Computed values

GaZn$_3$Rb$_2$P$_4$ (C222)
functional: DFT (r2SCAN)
bulk resistivity at room temperature: 51.2 uOhm cm

LuHfPb (P4/nmm)
functional: DFT-PBEsol
logarithmic average phonon frequency ω$_{log}$: 9.8 meV
electron–phonon coupling constant times mean square phonon energy: 38 meV²

Na5LiO2Se (P4/mmm)
functional: hybrid DFT (HSE06)
theoretical smallest direct gap: 2.36 eV

Rh$_2$CaGe$_2$ (I4/mmm)
functional: phonons alone in PBEsol, at 300 K
electron MFP at 300 K: 13.8 nm

rhombohedral perovskite RbGeI$_3$
functional: r2SCAN+rVV10 with independent particles and r2SCAN+rVV10's gap, where absorption reaches 1 per μm
photon energy at which the absorption coefficient reaches 1 μm⁻¹: 0.92 eV

Be$_2$Li$_3$Si$_2$ (R$\bar{3}$m)
functional: DFT (r2SCAN)
enthalpy of formation: -0.10 eV/atom

BeCa$_2$N$_2$ (I4/mmm)
functional: hybrid DFT (HSE06)
mean atomic volume: 14.4 Å3/atom

HgCs$_4$TeF$_4$ (P3m1)
functional: DFT (r2SCAN)
enthalpy of formation: -2.30 eV/atom

Hg$_2$SrNa (P4/nmm)
functional: r2SCAN, from the optical spectrum
Drude plasma energy ħω_p: 4.14 eV

KSrCu2P2 (P-3m1)
functional: r2SCAN+rVV10
transparency bandwidth above the lowest plasmon energy: 0.04 eV
width of the photon-energy range with indefinite permittivity: 0.64 eV
chroma C*: 19
CIELAB lightness: 65
CIELAB red–green component: -15
b* color value (+ yellow, − blue): 12

RbLi2F3 (I4/mmm)
functional: DFT (r2SCAN)
mean atomic volume: 12.1 Å3/atom

VLaO$_4$ (P2$_1$/c), temperature: 300
functional: Boltzmann equation in PET-MAD, on a structure that the potential relaxed and DFT didn't
isotropic average of the lattice thermal conductivity κ$_l$ at 300 K from MLP-based BTE calculations: 2.03 W/m·K
largest principal value of the lattice thermal conductivity tensor at 300 K (machine learning interatomic potential, phonon BTE): 2.33 W/m·K
smallest principal value of the MLIP-based BTE lattice thermal conductivity tensor at 300 K: 1.82 W/m·K
highest-to-lowest directional ratio of lattice thermal conductivity κ$_l$ at 300 K obtained by solving the BTE with a machine learning potential (MLP): 1.28
direction-averaged LTC in the isotopically pure limit at 300 K (MLP-based phonon BTE): 2.04 W/m·K
mean relative phonon linewidth at 300 K (BTE, machine-learning potential): 3.2 %

AlDyLa$_2$ (P4/mmm)
functional: DFT (r2SCAN)
density: 6.58 g/cm^3
formation energy ΔE$_{cp}$ relative to the most competing phases: 59 meV atom⁻¹
electronic density of states at the Fermi level N(E$_F$): 0.99 per eV per atom

ZrPbBa$_2$O$_6$ (P4/mbm)
functional: DFT (r2SCAN)
net spin moment: 0.00 μB/atom

Li2CuSb (F-43m)
functional: hybrid DFT (HSE06)
theoretical smallest direct gap: 1.85 eV

ternary skutterudite Co$_2$Ge$_3$Se$_3$, element: Ge
functional: r2SCAN+rVV10, harmonic
minimum optical phonon frequency at q = 0 (r2SCAN, imaginary given as negative): 83 1/cm
r2SCAN wavenumber of the highest optical mode at Γ excluding the non-analytical term: 324 1/cm
lowest cell-doubling phonon frequency (r2SCAN, negative if imaginary): 61 1/cm
r2SCAN imaginary soft-mode frequency (most negative value, 0 if none): 0 1/cm
ω$_{max}$ (r2SCAN): 331 1/cm
r2SCAN phonon frequency averaged over all modes: 202 1/cm

PaNaN$_2$ (R$\bar{3}$m)
functional: r2SCAN+rVV10
net spin moment: 0.00 μB/atom

LaCu2 (P6/mmm)
functional: DFT (r2SCAN)
mean atomic volume: 20.6 Å3/atom
lab value: volume 20.81 Å³/atom (diffraction)

HoHf3TaC5 (R3m)
functional: DFT (r2SCAN)
mean atomic volume: 12.7 Å3/atom

Be$_2$ZnSe$_3$ (Imm2)
functional: hybrid DFT (HSE06)
net spin moment: 0.00 μB/atom

Ba2TiSnO6 (Fm-3m)
functional: r2SCAN+rVV10
mean atomic volume: 13.3 Å3/atom

β-PbO (Pbcm)
functional: DFT (r2SCAN)
high-frequency dielectric constant ε$_∞$ (r2SCAN): 5.73

O3-LiCoO2
functional: r2SCAN+U
net spin moment: 0.00 μB/atom

AlFe$_4$ (R$\bar{3}$m)
functional: DFT-PBEsol
electron-phonon resistivity at 300 K along the direction of highest conductivity: 19.12 uOhm cm
average phonon-limited current spin polarization: 48 %
absolute value of the average spin polarisation of the phonon-limited current: 48 %
largest phonon-limited transport spin polarisation along any direction: 50 %

ScRa$_2$AsO$_6$ (Fm$\bar{3}$m)
functional: DFT (r2SCAN)
mean atomic volume: 13.4 Å3/atom

MnLiSe$_2$ (P$\bar{6}$m2)
functional: DFT (r2SCAN)
mean atomic volume: 21.7 Å3/atom

Al$_2$GaZnLi$_4$ (P$\bar{4}$m2)
functional: DFT (r2SCAN)
density: 3.03 g/cm^3
formation energy ΔE$_{cp}$ relative to the most competing phases: 1 meV atom⁻¹
crystal binding energy relative to isolated atoms: 2.51 eV/atom
electronic density of states at the Fermi level N(E$_F$): 0.16 per eV per atom

CaY2PtAs3 (P63/mmc), element: As
functional: r2SCAN, initial state alone
mean initial-state E$_B$(As 3d5/2): 39.23 eV
largest initial-state As 3d5/2 core-level shift between any two sites: 1.81 eV

TiNaKO$_3$ (I4mm)
functional: DFT (r2SCAN)
density: 3.11 g/cm^3
formation energy ΔE$_{cp}$ relative to the most competing phases: 88 meV atom⁻¹
crystal binding energy relative to isolated atoms: 5.11 eV/atom

TlKC$_4$ (P$\bar{3}$m1)
functional: DFT (r2SCAN)
width of the photon-energy range with indefinite permittivity: 0.50 eV
chroma C*: 13
CIELAB lightness: 71
CIELAB red–green component: -13
b* color value (+ yellow, − blue): 2
smallest eigenvalue of the plasma frequency tensor: 0.30 eV

Zr2CO (R-3m)
functional: DFT-PBEsol
electron-phonon resistivity at 300 K along the direction of highest conductivity: 11.92 uOhm cm
resistivity anisotropy ρ$_{max}$/ρ$_{min}$: 2.67
electrical resistivity of a square nanowire 8 nm wide at 300 K: 22.4 uOhm cm

AuLiS (Cmcm)
functional: vdW-DF-cx
net spin moment: 0.00 μB/atom